DFT results

α-PtO2 (#164)
functional: r²SCAN
remark: doubtful: it includes the strain energy of another functional's geometry
energy of formation: -0.57 eV/atom
experiment: PtO2 (phase not stated): formation enthalpy -133.98 kJ/mol (298 K)

Sr2Mg2BiSb (I4mm), 1 + 1 superlattice
functional: HSE
remark: doubtful: it includes the strain energy of another functional's geometry
energy of formation: -0.77 eV/atom

MgCdTe2 (P4/mmm)
functional: PET-OMAD-S (machine-learned potential)
energy of formation: -0.54 eV/atom

YLuAg2Te4 (P-3m1), 1 + 1 superlattice
functional: PET-OMat-S (machine-learned potential)
energy of formation: -0.88 eV/atom

SnPbSb2O4ICl (#8), 2 + 2 superlattice
functional: GGA-PBEsol
energy of formation: -1.24 eV/atom

LaYCd6 (#123), 1 + 1 superlattice
functional: AM05
remark: doubtful: it includes the strain energy of another functional's geometry
energy of formation: -0.31 eV/atom

Mg2C (#225)
functional: PBEsol+D3
energy of formation: 0.21 eV/atom

Ni6SnSb (#225), 1 + 1 superlattice
functional: RPA@r²SCAN
energy of formation: -0.17 eV/atom

beta-PdCu
functional: SevenNet-0 (machine-learned potential)
energy of formation: -0.13 eV/atom
experiment: formation enthalpy -25.3 kJ/mol, or -0.131 eV/atom

PtTeS (#156)
functional: rev-vdW-DF2
energy of formation: -0.39 eV/atom

Ir2TeSeF2 (#156), 1 + 1 superlattice
functional: r²SCAN+D3(BJ)
energy of formation: -0.78 eV/atom

Cs2Tl2NiPdSe4 (#25), 1 + 1 superlattice
functional: r²SCAN+rVV10
energy of formation: -0.69 eV/atom

Ag2SnAsSe2S2 (#1), 1 + 1 superlattice
functional: MS1
remark: doubtful: it includes the strain energy of another functional's geometry
energy of formation: -0.09 eV/atom

MgZn3Hg2TeSSe4 (Cm), 1 + 1 superlattice
functional: r²SCAN
energy of formation: -0.67 eV/atom

Mg2TaPd3 (#123)
functional: HSE
energy of formation: -0.66 eV/atom

Ti2RuIr (#225)
functional: HSE
remark: doubtful: it includes the strain energy of another functional's geometry
energy of formation: -0.97 eV/atom

LuSe (#194)
functional: r²SCAN
energy of formation: -1.79 eV/atom

ScBi (#194)
functional: r²SCAN
energy of formation: -0.87 eV/atom

K2ZrTiO6 (#10), 2 + 2 superlattice
functional: LAK
remark: doubtful: it includes the strain energy of another functional's geometry
energy of formation: -2.69 eV/atom

Pd2Pt2NiCu3 (P4mm), 1 + 1 superlattice
functional: mBEEF
remark: doubtful: it includes the strain energy of another functional's geometry
energy of formation: -0.13 eV/atom

RbTlK2Cd2O4 (P4mm), 1 + 1 superlattice
functional: SevenNet-l3i5+D3(BJ) (machine-learned potential)
energy of formation: -1.00 eV/atom

Al2SeSBrCl (#6), 1 + 1 superlattice
functional: r²SCAN+D3(BJ)
energy of formation: -1.36 eV/atom

LaCoInGaBi (#25), 2 + 2 superlattice
functional: HSE
energy of formation: -0.33 eV/atom

MgCo2Zn3SnSi (#156), 1 + 1 superlattice
functional: r²SCAN
energy of formation: -0.03 eV/atom